r2SCAN run on Sr3SeTe2 in P-3m1 finished: mean atomic volume = 35.4 Å³/atom
LAK run on tetragonal Hf₂AuCu in No. 123 (remark: doubtful: it includes the strain energy of another functional's geometry) finished: formation energy per atom = -0.18 eV atom⁻¹
PBEsol run on monoclinic TaNbMo₂ in No. 12 finished: mean atomic volume = 16.3 Å³/atom
HSE06 run on orthorhombic HfSnO₄ in No. 65, at 9 GPa finished: computed minimum direct energy gap = 4.480 eV
optB86b-vdW+U run on hexagonal BaAuGe in No. 187 finished: computed bandgap = 0.00 eV
r2SCAN run on tetragonal Ni₂CuGa in No. 119 finished: density ρ = 9.155 g/cc, avg. NN distance rNN = 2.516 angstrom, unit cell dimension a = 3.591 angstrom, cell parameter along the c axis = 7.052 angstrom, mean distance between the gallium site and the 12 closest atoms = 2.524 angstrom
optB86b-vdW run on trigonal Rh₃Ag₂Sb in No. 164, +2.4% biaxial strain parallel to (0001) finished: electronic density of states near the Fermi level (within about 0.2 eV) = 0.955 states/eV per atom
HSE06+D3 run on B2Cl3I3 in P-6, at 0.5 GPa finished: mean atomic volume = 35.1 Å³/atom
revTPSS run on rutile tungsten(IV) oxide in No. 136, -0.5% biaxial strain parallel to (100) finished: electronic density of states near the Fermi level (within about 0.2 eV) = 0.237 states/eV per atom
HSE06 run on rhombohedral In₂Al₂P₃Sb in No. 160 finished: unit cell dimension a = 4.143 angstrom, cell parameter along the c axis = 40.58 angstrom, density ρ = 4.114 g/cc, avg. NN distance rNN = 2.463 angstrom, shortest bond length from P to its first coordination sphere = 2.360 angstrom, longest P–neighbour distance in the first coordination sphere = 2.549 angstrom
HSE06 run on tetragonal SrCd₂Ge₂ in No. 139 finished: computed bandgap = 0.00 eV
mBEEF run on tetragonal AgCuCdSiTe₄ in No. 82, +2% biaxial strain parallel to (110) finished: mean atomic volume = 30.2 Å³/atom
r2SCAN run on KHS in P21/m, +2.4% biaxial strain in the (001) plane finished: mean atomic volume = 24.1 Å³/atom
LDA run on Cs2Na3LiBiAs in Pm finished: bulk elastic modulus = 16 GPa
LDA run on trigonal BaCaAu₂P₂ in No. 164 finished: wavenumber of the lowest-lying optical phonon at the Brillouin zone centre (negative if imaginary) = 65.54 1/cm
PBEsol run on MgZnSe2 in P3m1, at 3 GPa finished: wavenumber of the lowest-lying optical phonon at the Brillouin zone centre (negative if imaginary) = 44.68 1/cm, average κL at 300 K = 8.515 W m⁻¹ K⁻¹, basal-plane (⊥ c) lattice thermal conductivity at T = 300 K = 9.182 W m⁻¹ K⁻¹, lattice contribution to the c-axis thermal conductivity at 300 K = 7.181 W m⁻¹ K⁻¹, Tr(κL)/3 at 300 K with zero isotopic mass variance = 8.871 W m⁻¹ K⁻¹
HSE06 run on orthorhombic Be₄ZrTi in No. 71, +0.5% biaxial strain parallel to (001) finished: mean atomic volume = 12.5 Å³/atom
r2SCAN run on hexagonal BaZnCu in No. 187 finished: basal-plane resistivity scaling figure of merit (ρ0λ) = 13.30 10⁻¹⁶ Ω m², ρλ along the c-axis = 16.16 10⁻¹⁶ Ω m²
r2SCAN+rVV10 run on rhombohedral WMoSe₄ in No. 160 finished: density ρ = 7.972 g/cc, avg. NN distance rNN = 2.529 angstrom, unit cell dimension a = 3.305 angstrom, cell parameter along the c axis = 39.35 angstrom, mean distance between the selenium site and the 3 closest atoms = 2.529 angstrom
PBEsol run on hexagonal YZnP in No. 187, fixed YCuP cell (remark: doubtful) finished: intrinsic resistivity at 300 K = 37.8 μΩ·cm
HSE06 run on Ta2Ti3N5 in P-6m2, on the lattice of Ta2W3N5 finished: electronic density of states near the Fermi level (within about 0.2 eV) = 0.139 states/eV per atom, spin polarization near EF = -74.35 %, largest on-site spin moment = 0.656 μB
r2SCAN run on ScGa2AlSb4 in C2/m (remark: without LO-TO splitting) finished: highest-frequency Γ mode without LO–TO splitting = 224 1/cm
optB88-vdW run on hexagonal BaZn₂Sn₃ in No. 191 finished: formation energy per atom = -0.24 eV atom⁻¹
r2SCAN run on Cd2SnPbGe2P2As2 in P1, -1.6% biaxial strain in the (100) plane finished: unit cell dimension a = 6.416 angstrom, b = 6.445 angstrom, cell parameter along the c axis = 6.544 angstrom, density ρ = 6.272 g/cc, avg. NN distance rNN = 2.512 angstrom, shortest bond length from P to its first coordination sphere = 2.419 angstrom
mTASK run on orthorhombic Al₂NP in No. 26, ε_[010] = -4.5%, uniaxial finished: computed bandgap = 2.10 eV
rVV10 run on tetragonal Au₂BrI in No. 113, ε_[110] = +0.5%, uniaxial finished: computed minimum direct energy gap = 1.293 eV
TPSS run on rhombohedral Pb₃MgS₂Se₂ in No. 166, fixed Pb₃CdS₂Se₂ cell finished: computed minimum direct energy gap = 0.696 eV
PET-OMAD-S (machine-learned potential) run on Cu2ZrS3 in C2/m finished: Hill-averaged shear modulus GH = 21.68 GPa, Young's modulus (Voigt–Reuss–Hill average) = 57.54 GPa, ν (Hill average) = 0.327, longitudinal sound speed in the polycrystalline material = 4.185 km/s, vt (polycrystal) = 2.121 km/s, θD from the mean sound velocity = 269.8 K
PBEsol run on monoclinic Al₅N₂AsSb₂ in No. 8 finished: formation energy per atom = -0.42 eV atom⁻¹
GFN1-xTB (tight binding) run on orthorhombic GeSi₇ in No. 25 finished: computed minimum direct energy gap = 0.491 eV
r2SCAN+D3(BJ) run on Sc3Y2GaN6 in P3m1, on the lattice of Sc3In2GaN6 finished: static εr = 11.9
PBEsol run on tetragonal AlSb (aluminium antimonide) in No. 136, ε_[110] = -1%, uniaxial finished: mean atomic volume = 30.8 Å³/atom; vs measured: unstrained AlSb (F-43m): volume 28.86 Å³/atom (diffraction)